formula & space group & case & lab value & method & remark & result \\
\hline
Ba3Pt2AuAs3 & R32 & - & - & DFT (r2SCAN) & - & density of states within about 0.4 eV of the Fermi energy 0.394 states/eV per atom; maximum zone-centre phonon frequency ω$_{max}$ of the modelled cell 205.1 cm⁻¹ \\
BaSrZnCd3Al2Si2 & P1 & - & - & DFT (r2SCAN) & - & density of states within about 0.4 eV of the Fermi energy 0.260 states/eV per atom; maximum zone-centre phonon frequency ω$_{max}$ of the modelled cell 358.4 cm⁻¹; alloy formation enthalpy from the C2 parent compounds Sr$_{2}$ZnCd$_{3}$Al$_{2}$Si$_{2}$ and Ba$_{2}$ZnCd$_{3}$Al$_{2}$Si$_{2}$ 4.565 meV per atom \\
ZrMo$_{3}$S$_{6}$Te$_{2}$ & P3m1 & - & - & HSE06+D3(BJ) & - & density of states within about 0.4 eV of the Fermi energy 0.140 states/eV per atom; largest local magnetic moment (spin contribution) 0.035 Bohr magnetons \\
AlB2-type WB2 & P6/mmm & - & - & LDA (VWN) & - & density of states within about 0.4 eV of the Fermi energy 0.437 states/eV per atom \\
titanium palladium silicide TiPdSi & P-6m2 & - & - & DFT (LDA) & - & density of states within about 0.4 eV of the Fermi energy 0.611 states/eV per atom \\
β-tungsten & - & - & - & DFT (LDA) & - & density of states within about 0.4 eV of the Fermi energy 0.441 states/eV per atom \\
manganese tungsten boride Mn$_{3}$WB$_{8}$ & Fmmm & - & - & DFT-PBEsol & - & density of states within about 0.4 eV of the Fermi energy 0.435 states/eV per atom; spin polarisation near the Fermi level 6.09 %; Voigt–Reuss–Hill shear modulus 166.8 GPa; Hill Young's modulus E$_{H}$ 418.1 GPa; maximum zone-centre phonon frequency ω$_{max}$ of the modelled cell 932.9 cm⁻¹; largest local magnetic moment (spin contribution) 2.110 Bohr magnetons \\
Mg-Cd-Zn-Sn compound Mg$_{5}$CdZn$_{4}$Sn$_{2}$ & I4/mmm & - & - & HISS & - & density of states within about 0.4 eV of the Fermi energy 0.299 states/eV per atom \\
YMnFeAl2C & Pmmm & - & - & DFT (LDA) & - & density of states within about 0.4 eV of the Fermi energy 0.704 states/eV per atom; spin polarisation near the Fermi level -11.94 %; largest local magnetic moment (spin contribution) 0.265 Bohr magnetons \\
barium lutetium oxide Ba$_{3}$Lu$_{2}$O$_{7}$ & I4/mmm & (110) biaxial strain, ε = +1% & - & DFT (r2SCAN) & - & density of states within about 0.4 eV of the Fermi energy 0.915 states/eV per atom; strain energy 2.051 meV per atom; average in-plane stress (tensile positive) 1.806 GPa \\
Nb3Al & P4/mmm & - & - & hybrid DFT (HSE06) & - & density of states within about 0.4 eV of the Fermi energy 0.518 states/eV per atom; maximum zone-centre phonon frequency ω$_{max}$ of the modelled cell 316.1 cm⁻¹ \\
CrS2 & Pa-3 & - & - & hybrid DFT (HSE06) & - & density of states within about 0.4 eV of the Fermi energy 0.054 states/eV per atom; spin polarisation near the Fermi level 35.72 %; largest local magnetic moment (spin contribution) 2.825 Bohr magnetons \\
Al-Rh-Pd-Zn compound AlRhPdZn & Imm2 & - & - & DFT-PBEsol & - & density of states within about 0.4 eV of the Fermi energy 0.377 states/eV per atom \\
PdIr7Si4 & I-42m & - & - & mBEEF & - & density of states within about 0.4 eV of the Fermi energy 0.651 states/eV per atom \\
manganese platinum arsenide Mn$_{3}$PtAs & P-4m2 & - & - & hybrid DFT (HSE06) & - & density of states within about 0.4 eV of the Fermi energy 0.253 states/eV per atom; largest local magnetic moment (spin contribution) 4.552 Bohr magnetons \\
La-Pr-Pt compound LaPrPt$_{10}$ & Immm & - & - & hybrid DFT (HSE06) & - & density of states within about 0.4 eV of the Fermi energy 0.527 states/eV per atom; spin polarisation near the Fermi level 0.65 %; largest local magnetic moment (spin contribution) 2.008 Bohr magnetons \\
Cr-Au compound CrAu$_{4}$ & C2/m & (001) biaxial strain, ε = +3% & unstrained CrAu4 (Au4X structure, I4/m): ordered moment = 3.2 μB (for Cr, literature magnetic measurement) & DFT-PBEsol & - & density of states within about 0.4 eV of the Fermi energy 0.492 states/eV per atom; maximum zone-centre phonon frequency ω$_{max}$ of the modelled cell 193.7 cm⁻¹; largest local magnetic moment (spin contribution) 3.574 Bohr magnetons; strain energy 15.05 meV per atom; average in-plane stress (tensile positive) 4.755 GPa \\
Ir-Mg-In compound Ir$_{4}$Mg$_{3}$In$_{5}$ & P-43m & - & - & DFT (r2SCAN) & - & density of states within about 0.4 eV of the Fermi energy 0.380 states/eV per atom \\
Mn-Fe compound MnFe$_{3}$ & Pm-3n & - & - & DFT-PBEsol & doubtful & density of states within about 0.4 eV of the Fermi energy 1.153 states/eV per atom; spin polarisation near the Fermi level -31.39 %; Voigt–Reuss–Hill shear modulus 117.6 GPa; Hill Young's modulus E$_{H}$ 291.2 GPa; C$_{11}$ 441.4 GPa; C$_{12}$ 57.26 GPa \\
Sc$_{4}$Ti$_{2}$MgZnN$_{2}$ & I4/mmm & - & - & optB88-vdW & - & density of states within about 0.4 eV of the Fermi energy 0.727 states/eV per atom \\
Fe-In compound FeIn$_{2}$ & Fmmm & same cell size and shape as FeSn$_{2}$ & - & DFT (LDA) & - & density of states within about 0.4 eV of the Fermi energy 0.722 states/eV per atom; largest local magnetic moment (spin contribution) 2.067 Bohr magnetons \\
Ta10NiPt & C2/m & - & - & DFT-PBEsol & - & density of states within about 0.4 eV of the Fermi energy 0.903 states/eV per atom; Voigt–Reuss–Hill shear modulus 74.19 GPa; Hill Young's modulus E$_{H}$ 200.2 GPa; maximum zone-centre phonon frequency ω$_{max}$ of the modelled cell 191.3 cm⁻¹; VRH Poisson's ratio 0.349; polycrystalline longitudinal elastic wave velocity v$_{l}$ 4.344 km/s \\
C15 TiCo$_{2}$ & Fd-3m & - & - & TM & - & density of states within about 0.4 eV of the Fermi energy 1.393 states/eV per atom \\
Ti5S2Se6Te2 & P3m1 & +2% biaxial strain in the (0001) plane & - & r2SCAN+rVV10 & - & density of states within about 0.4 eV of the Fermi energy 0.401 states/eV per atom; strain energy 6.941 meV per atom; average in-plane stress (tensile positive) 2.403 GPa \\